Computed values

Calculations on calcia [I4/m] with r2SCAN yield a volume of 15 Å³ per atom. In experiments on CaO (Fm-3m), the volume is 13.94 Å³/atom (298 K, diffraction).

Calculations on CrSi11O25 [P1] with r2SCAN yield a volume of 16 Å³ per atom.

With r2SCAN, we obtain for Ba3Sr2Sc4NbO13 [P4/mmm] a volume of 15 Å³ per atom.

With r2SCAN, we obtain for CoFeWTaGeSi [Pmm2] a volume of 15 Å³ per atom.

Calculations on BeAl2SiO6 [C2] with r2SCAN+rVV10 yield a volume of 8 Å³ per atom.

With PBEsol, we obtain for Na3GaWN4 [Pnna] a volume of 15 Å³ per atom.

With r2SCAN+rVV10, we obtain for Bi16TcBa39O16 [I4/mmm] a volume of 34 Å³ per atom.

With HSE06, we obtain for BeCu2SiTe4 [Pmn21] a volume of 25 Å³ per atom.